GGA-PBEsol predicts that R8 germanium has a unit-cell edge length a of 9.865 angstrom, a lattice parameter c of 5.859 angstrom, a D_calc of 5.862 g cm⁻³, a mean nearest-neighbour distance of 2.484 angstrom and a shortest distance between non-H atoms of 2.484 angstrom. Experiment gives Ge (Fd-3m) a density of 5.33 g/cm³ (300 K, intrinsic).

WC gives a Pb-on-Ga substitution in gallium monophosphide (GaP) (substitution level 1/16) (remark: doubtful) a net magnetic moment of the simulation cell (spin only) of 0.001 Bohr magnetons and a largest atomic spin magnetic moment of 0.000 Bohr magnetons.

GGA-PBEsol gives a Si-on-As substitution (site 2 of 2) in nickel monoarsenide (NiAs) [#8] (substitution level 1/18) a DOS near EF (about ±0.4 eV) of 0.491 states/eV per atom.

GGA-PBEsol predicts that 2H-barium manganese trioxide(11-20) [#194] (11.5 Å thick film) (remark: not the ground state) has a theoretical electronic band gap of 0.00 eV.

GGA-PBE gives ScAgGe(10-10) [#189] (9.8 Å thick film) (remark: doubtful: it includes the strain energy of another functional's geometry) a surface energy per unit area of 1.43 J/m².

PET-OMat-S (machine-learned potential) predicts that TiNbSi4 [#22] has a B0 of 157 GPa.

BLYP gives a (11-20) slab of palladium monoselenide (PdSe) [#194] (5.7 Å thick film) a theoretical electronic band gap of 0.00 eV. In the lab, bulk PdSe (P42/m) shows a band gap of 0.2 eV (thermal gap).

GGA-PBEsol predicts that a (0 1 0) slab of magnesium orthostannate (Mg2SnO4) [#55] (14.7 Å thick film) has a surface energy per unit area of 1.07 J/m².

PBE+rVV10L predicts that a Si-on-Al substitution in RuNiAl2 [#225] (substitution level 1/16) has a DOS near EF (about ±0.4 eV) of 0.400 states/eV per atom.

rev-vdW-DF2 gives a neutral I vacancy in FeI2 [P-3m1] (24-atom cell) a mean radial displacement of the defect's first coordination shell (positive outward) of 0.713 angstrom and a maximum atomic displacement in the host lattice of 0.892 angstrom.

rev-vdW-DF2 predicts that a neutral missing N atom (site 2 of 2) in boron nitride (BN) [#187] (36-atom supercell, B-rich conditions) has a defect formation energy of 5.32 eV.

GGA-PBEsol predicts that the (001) surface of C54 TiSi2 [Fddd] (8.5 Å film) has a DOS near EF (about ±0.2 eV) of 0.731 states/eV per atom.

GGA-PBEsol predicts that LaYSc2O6(0 1 0) [#8] (5.1 Å thick film) has a valence band maximum below the vacuum level of 3.97 eV.

GGA-PBEsol gives a sheet of Al3GaTe2Se2 a mixing enthalpy ΔH_mix with respect to Al2TeSe and Ga2TeSe in the same 2D structure of 9.738 meV/atom.

SevenNet-l3i5 (machine-learned potential) gives LiPO2H2 [#12] (remark: doubtful: it includes the strain energy of another functional's geometry) a formation enthalpy of -1.37 eV atom⁻¹.

GGA-PBE gives the (110) surface of zinc-blende GaAs [F-43m] (6.1 Å film) a theoretical electronic band gap of 0.34 eV. Measurements on bulk GaAs (cubic, F-43m) find a band gap of 1.42 eV (direct).

HSE06@PBE gives a sheet of bismuth tellurium chloride (BiTeCl) [#186] (2 layers thick) a theoretical Eg (direct) of 1.768 eV. As measured, bulk BiTeCl (polar hexagonal layered, P63mc) has a band gap of 0.7 eV (optical spectroscopy).

GGA-PBEsol predicts that NiCuZn2(1 1 0) [#47] (8.4 Å thick film) (remark: doubtful) has a DOS near EF (about ±0.2 eV) of 0.408 states/eV per atom.

r²SCAN+rVV10 predicts that a Sb-on-Ge substitution in A15 triniobium germanide (substitution level 1/8) (remark: doubtful) has a DOS near EF (about ±0.4 eV) of 0.911 states/eV per atom.

GFN1-xTB (tight binding) predicts that a Bi-on-Se substitution (site 2 of 4) in MoSSe [#156] (substitution level 1/12) (remark: doubtful: it relaxed to a cell whose proportions differ from the given one's by over 8%) has a theoretical energy of the lowest unoccupied state relative to the highest occupied state of 0.000 eV.

GGA-PBEsol gives HfZrN2 [#187] a lowest zone-centre optic mode frequency (negative when imaginary) of 166.7 cm-1.

GGA-PBE gives a Sb-on-Se substitution in Ge3SSeTe [#8] (substitution level 1/4) a unit-cell edge length a of 7.455 angstrom, a unit-cell parameter b of 3.985 angstrom, a lattice parameter c of 9.832 angstrom, a mean dopant-site bond length (CN = 3) of 2.769 angstrom and a per-atom volume change ΔV/V0 of 0.289 %.

GGA-PBEsol gives In4NP2As(11-20) [#160] (4.0 Å thick film) a valence band maximum below the vacuum level of 5.41 eV.

HSE06@PBE predicts that an Al-on-Hg substitution in a sheet of mercury(II) sulfate (HgSO4) (substitution level 1/4) has a theoretical largest gap near EF of 2.349 eV, a theoretical energy of the lowest unoccupied state relative to the highest occupied state of 1.511 eV, a net magnetic moment of the simulation cell (spin only) of 1 Bohr magnetons and a largest atomic spin magnetic moment of 0.404 Bohr magnetons.

PET-OMat-S (machine-learned potential) predicts that monoclinic dilithium carbonate(0 0 1) (11.5 Å thick film) has a surface energy per unit area of 0.17 J/m².

GGA-PBEsol predicts that a neutral Si-on-Ti antisite in HfTiSi4 [#38] (30-atom simulation cell) has a mean radial displacement of the defect's first coordination shell (positive outward) of -0.001 angstrom and a maximum atomic displacement in the host lattice of 0.068 angstrom.

r²SCAN predicts that yttrium nickel borocarbide (YNi2B2C) [#139] has a DOS near EF (about ±0.4 eV) of 0.389 states/eV per atom.

r²SCAN gives GaSbP6(11-20) [#160] (14.5 Å thick film) a WF of 4.98 eV.

GGA-PBE predicts that Sc3AlGaN5 [#63] has an electron band mass of 0.25 m0.

GGA-PBE predicts that a sheet of 1T-hafnium(IV) selenide [#164] (5 layers thick) has a theoretical Eg (direct) of 1.292 eV. When bulk HfSe2 (1T, P-3m1) is measured, the smallest direct gap is 2.02 eV (reflectivity).

GGA-PBEsol gives rock-salt hafnium(IV) carbide [#225] a volume of 12.3 Å³/atom.

LAK predicts that LaTaO4 [I-4m2] has a theoretical electronic band gap of 3.02 eV.